We ran DFT-PBEsol on Si incorporated on the Ga sublattice (Si_Ga) (site 3 of 4) in Ga6As5Sb (R3) (site fraction 1/12) and found that its ΔE_sub is 1.36 eV.
When a sheet of BAs (P63/mmc) (3 layers) is calculated with rVV10, the cleavage energy is 0.38 J m⁻².
We ran DFT (LDA) on a neutral Mo monovacancy (V_Mo) (next to 3 S and 3 Se) in a sheet of Mo3S4Se2 (cell size N_atoms = 27) and found that its electron affinity is 5.29 eV.
When the (0001) surface of α-quartz SiO2 (P3221) (7.3 Å film) is calculated with DFT (LDA), the ionization potential is 8.53 eV. Experimentally, SiO2 (amorphous) has an ionisation energy of 9.4 eV.
When lithium gallium oxide(001) surface (P4_12_12) (6.4 Å thick) is calculated with HSE06@PBE, the computed min. direct gap is 4.381 eV. In experiments on bulk LiGaO2 (Pna21), the band gap is 5.6 eV (powder, optical band gap).
When a free-standing 2D crystal of 2H-molybdenum ditelluride (N = 2 layers) is calculated with DFT (LDA), the average electron effective mass is 0.55 mₑ.
We ran DFT (LDA) on orthorhombic PtSi (Pnma) and found that its density of states within about 0.2 eV of the Fermi energy is 0.232 states/eV per atom.
When a free-standing 2D crystal of NiClI (R3m) (N = 3 layers) is calculated with PBE+D3(BJ), the net magnetic moment μ is 0.66 Bohr magnetons per atom.
When ordered Hg0.5Zn0.5Te(11-20) surface (R3m) (6.7 Å thick) is calculated with PBE+D3(BJ), the ionization potential is 4.99 eV.
When a free-standing 2D crystal of chromium(III) oxychloride (Pmmn) (1L) is calculated with r2SCAN+rVV10, the electron affinity is 4.79 eV.
We ran rev-vdW-DF2 on a free-standing 2D crystal of tungsten sulfoselenide (C2/m) (1L) and found that its computed min. direct gap is 1.743 eV. Measurements on WSeS (alloy, P63/mmc) find an optical gap of 1.77 eV (1 layer, micro-photoluminescence peak).
We ran DFT-PBE on the (11-20) surface of PdPtSbI (P3m1) (4.2 Å film) and found that its work function φ is 4.42 eV.
We ran DFT (LDA) on ordered Ge0.75Si0.25(10-10) surface (P6_3mc) (hydrogen-terminated film, 6.8 Å thick) and found that its nucleus-to-nucleus film thickness excluding hydrogen atoms is 5.625 angstrom and its smallest separation between two non-hydrogen atoms is 2.371 angstrom.
When a neutral W monovacancy (V_W) in a sheet of tungsten disulphide (cell size N_atoms = 36) is calculated with HSE06@PBE (remark: doubtful), the computed maximum gap around the Fermi energy is 0.976 eV.
When a sheet of MoO3-II (P21/m) (3 layers) is calculated with DFT-r2SCAN, the electron affinity is 6.59 eV. Experiment gives MoO3 (Pnma) an electron affinity of 6.4 eV.
When ordered NiGe0.5Si0.5 (Pmc2_1) is calculated with DFT-PBE, the cell volume per atom is 13.0 A^3/atom.
We ran PET-OMat-S (machine-learned potential) on ThCr2Si2-type SrCo2P2 and found that its cell volume per atom is 16.6 A^3/atom. Measurements on it find a volume of 16.71 Å³/atom (diffraction).
We ran PET-MAD-S 1.6 (machine-learned potential) on Sb incorporated on the Te sublattice (Sb_Te) in ordered SnS1.5Te0.5 (P3m1) (site fraction 1/4) (remark: doubtful: it includes the strain energy of another functional's geometry) and found that its ΔE_sub is 0.40 eV.
When a neutral Y monovacancy (V_Y) in Y2ScAlO6 (R-3) (cell size N_atoms = 40) is calculated with DFT-r2SCAN, the computed maximum gap around the Fermi energy is 4.547 eV and the computed highest occupied to lowest unoccupied eigenvalue gap is 0.361 eV.
When V3AsP2 (Cmcm) is calculated with optB88-vdW, the cell volume per atom is 14.3 A^3/atom.
We ran DFT-r2SCAN on Hf3Si3P8 (Imm2) and found that its density of states within about 0.4 eV of the Fermi energy is 0.265 states/eV per atom.
We ran PBE+D3(BJ) on Cd substituting for Ga (next to 1 Ga and 3 Se) in Ga2TeSe (R3m) (1 in 14) (remark: doubtful) and found that its ΔE_sub is 0.41 eV.
We ran PBE+D3(BJ) on the (11-20) surface of Zn3SSeTe (P3m1) (8.1 Å film) and found that its electron affinity is 3.40 eV.
We ran DFT-PBE on a (111) slab of molybdenum (ca. 10 Å thick, outermost molybdenum exchanged for silver) and found that its density of states within about 0.2 eV of the Fermi energy is 0.907 states/eV per atom.